crystal; symmetry; system; method; remark; result; experiment
Nd10OSe14; I41/acd; -; AM05; 4f levels left out; computed smallest direct gap 1.36 eV; -
thallium(I) telluride; C2/c; -; HSE06+D3; -; computed band-gap energy 0.45 eV; -
potassium; Im-3m; -; rev-vdW-DF2; -; "stiffness matrix element C33 4.2 GPa; stiffness matrix element C44 2.7 GPa; stiffness matrix element C66 2.7 GPa"; C44 = 1.9 GPa (300 K)
C16 Zr2Ni; I4/mcm; -; optB88-vdW; -; "stiffness matrix element C33 160 GPa; stiffness matrix element C44 23.8 GPa; stiffness matrix element C66 6.4 GPa"; C33 = 144.8 GPa (single crystal, 293 K), C44 = 24 GPa (CuAl2 (C16) type), C66 = 9.66 GPa (single crystal, 293 K)
strontium hexaboride; Pm-3m; using the r²SCAN-relaxed structure; LAK; -; computed smallest direct gap 0.22 eV; band gap = 1.15 eV (cubic hexaboride, single crystal, ARPES)
LaRu4Sb12; Im-3; -; BEEF-vdW; -; compression modulus 87 GPa; bulk modulus = 98 GPa
B8Cd12Ge17O58; P-4; -; revPBE+D3; -; E_form -1.65 eV/atom; -
A15 IrNb3; -; -; r2SCAN+D3; -; V/N 16.8 Å³ per atom; volume = 16.89 Å³/atom (diffraction)
K2Ca(CO3)2; R-3m; -; revTPSS; -; "aggregate shear modulus 22.6 GPa; isotropic Young's modulus 57.2 GPa; isotropic Poisson's ratio 0.269; stiffness matrix element C11 110 GPa; stiffness matrix element C12 29.9 GPa; stiffness matrix element C13 22.2 GPa"; -
BaV2O6·H2O; P212121; -; RPBE; it relaxed far from the starting structure; "aggregate shear modulus 10.8 GPa; isotropic Young's modulus 26.2 GPa; isotropic Poisson's ratio 0.209; stiffness matrix element C11 39.0 GPa; stiffness matrix element C12 12.2 GPa; stiffness matrix element C13 8.1 GPa"; -
antifluorite lithium oxide; -; using the r²SCAN-relaxed structure; QSGW; -; computed band-gap energy 10.14 eV; band gap = 8.0 eV (single crystal)
euclase (AlBeHO5Si); -; -; r2SCAN+rVV10; -; E_form -2.83 eV/atom; formation enthalpy = -2533 kJ/mol (euclase, 298 K)
rocksalt europium selenide; -; -; r2SCANh; -; zone-centre transverse optical phonon frequency 125 1/cm; zone-centre TO phonon = 134 cm⁻¹ (cubic, 2 K, IR measurement)
Ir3La; R-3m; -; r2SCANh; -; "lattice constant a 5.372 Å; length of lattice vector c 26.510 Å"; a = 5.32, c = 26.34 Å (rhombohedral PuNi3 type, hexagonal setting, diffraction)
cubic cesium lead chloride; -; -; r2SCANh; -; lattice constant a 5.673 Å; a = 5.605 Å (cubic)
PbCl2-type thorium disulfide; Pnma; -; BEEF-vdW; -; "lattice constant a 7.309 Å; b-axis lattice constant 4.323 Å; length of lattice vector c 8.678 Å"; a = 7.263, b = 4.267, c = 8.617 Å (diffraction, on the paper's own axes)